Computed values

Formula; Space group; System; Theory; Remark; Result; measured
CoNi2Al; R-3m; -; DFT-PBEsol; -; incompressibility 188 GPa; -
CaCuZn2Sn; Fmm2; -; hybrid DFT (HSE06); -; average volume per atom 20.6 A^3/atom; -
Cs2Rb3AgO2Te; Pmm2; -; hybrid DFT (HSE06); -; computed bandgap 2.29 eV; -
Tl2Au4SbBi; Fmmm; -; DFT (r2SCAN); doubtful: it includes the strain energy of another functional's geometry; formation energy -0.03 eV atom⁻¹; -
Ta9SnPb2; C2/m; -; DFT-PBEsol; -; formation energy 0.18 eV atom⁻¹; -
Ti2RhPtGa2; P-6m2; (0001) in-plane biaxial strain of +2.4%, no out-of-plane cell relaxation; SevenNet-l3i5 (machine-learned potential); -; minimum optical phonon frequency ω_min at the Γ point (imaginary modes negative) 46.29 cm⁻¹; -
Y3LiNiCuAl3; P-6; -; DFT (r2SCAN); -; ρ(300 K) 48.3 uOhm cm; -
HfSeH2; R3m; (0001) biaxial strain, ε = -2.25%; mBJ; -; computed minimum direct band gap 1.880 eV; -
SrZn2PtGe; I4mm; -; DFT (LDA); -; average volume per atom 18.9 A^3/atom; -
β-Mg3As2; P-3m1; -; DFT-PBEsol; -; average volume per atom 21.0 A^3/atom; Mg3As2 (Pn-3m): volume 22.70 Å³/atom (diffraction)
Cs2K2Mg4SbAs3; I4mm; -; optB88-vdW; -; computed bandgap 0.95 eV; -
Si4Ge3C; P-43m; -; PET-OMAD-S (machine-learned potential); -; mixing energy relative to SiC and SiGe in the F-43m structure 223.4 meV atom⁻¹; -
BaSrPdAg; F-43m; -; DFT-PBEsol; -; Debye temperature derived from elastic moduli 167.1 K; -
BaS3; P-421m; -; DFT-PBEsol; -; "minimum optical phonon frequency ω_min at the Γ point (imaginary modes negative) 77.28 cm⁻¹; lattice thermal conductivity at 300 K, averaged over x, y and z 1.857 W/(m·K); lattice thermal conductivity perpendicular to the c axis at 300 K 1.837 W/(m·K); κ_ph ∥ c at 300 K 1.897 W/(m·K); isotropic average of the lattice thermal conductivity tensor at 300 K in the absence of isotopic disorder 1.863 W/(m·K)"; -
KYTe2; R-3m; -; SevenNet-0 (machine-learned potential); -; average volume per atom 36.3 A^3/atom; -
LaAu2AgGa2; P-3m1; -; TM; doubtful: it includes the strain energy of another functional's geometry; formation energy -0.51 eV atom⁻¹; -